First-principles data

Compound, Symmetry, Case, Theory, Remark, Result, measured
YWN3, R3c, at 10 GPa, DFT (PBEsol), -, softest optical mode frequency at q = 0 (negative if unstable) 104.3 cm^-1; mean high-frequency relative permittivity 14.04; polarization-averaged long-wavelength refractive index 3.747, -
ZrAg2, I4/mmm, -, PET-OMAD-S (machine-learned potential), -, softest optical mode frequency at q = 0 (negative if unstable) 141.8 cm^-1, -
rocksalt indium(III) arsenide, Fm-3m, under biaxial strain of +2% in the (001) plane, PET-OMat-S (machine-learned potential), -, softest optical mode frequency at q = 0 (negative if unstable) 56.92 cm^-1, -
Mg2CdZn2Te5, R3m, -, r2SCAN meta-GGA, -, softest optical mode frequency at q = 0 (negative if unstable) 22.33 cm^-1, -
Y3CuSnS7, P63, under biaxial strain of +1% in the (0001) plane, r2SCAN meta-GGA, -, softest optical mode frequency at q = 0 (negative if unstable) 49.04 cm^-1; mean high-frequency relative permittivity 7.038; polarization-averaged long-wavelength refractive index 2.653, -
VTiSiGe3, C2, -, PET-OMAD-S (machine-learned potential), -, softest optical mode frequency at q = 0 (negative if unstable) 121.7 cm^-1, -
fergusonite lutetium tantalate, C2/c, "-1.5% strain along [001], no Poisson relaxation", DFT (PBEsol), -, softest optical mode frequency at q = 0 (negative if unstable) 105.4 cm^-1; mean high-frequency relative permittivity 4.841; polarization-averaged long-wavelength refractive index 2.200, "unstrained LuTaO4 (M'-type fergusonite, P2/a, P2/c): electronic permittivity = 4.18 (ceramic, 300 K, infrared reflectivity fit)"
zinc metasilicate (ZnSiO3), R32, -, r2SCAN meta-GGA, -, softest optical mode frequency at q = 0 (negative if unstable) 90.61 cm^-1; isotropic average of the lattice thermal conductivity tensor at 300 K 7.498 W/(m·K); phonon thermal conductivity κ_ph in the plane normal to c at 300 K 6.941 W/(m·K); mean κ_lat of the monoisotopic crystal at T = 300 K 7.612 W/(m·K), -
NiW3B4, Cm, +5.4% shear strain between [100] and [010], r2SCAN meta-GGA, -, softest optical mode frequency at q = 0 (negative if unstable) 99.55 cm^-1, -
CsInTe2, C2, -, DFT (PBEsol), -, softest optical mode frequency at q = 0 (negative if unstable) 19.81 cm^-1; mean high-frequency relative permittivity 5.009; polarization-averaged long-wavelength refractive index 2.238, -
L12 CrNi3, -, "+2% strain along [001], no Poisson relaxation", HSE06 hybrid DFT, doubtful, softest optical mode frequency at q = 0 (negative if unstable) 197.6 cm^-1, -
La4PAsBiSb, P2/m, -, r2SCAN meta-GGA, -, softest optical mode frequency at q = 0 (negative if unstable) 63.38 cm^-1, -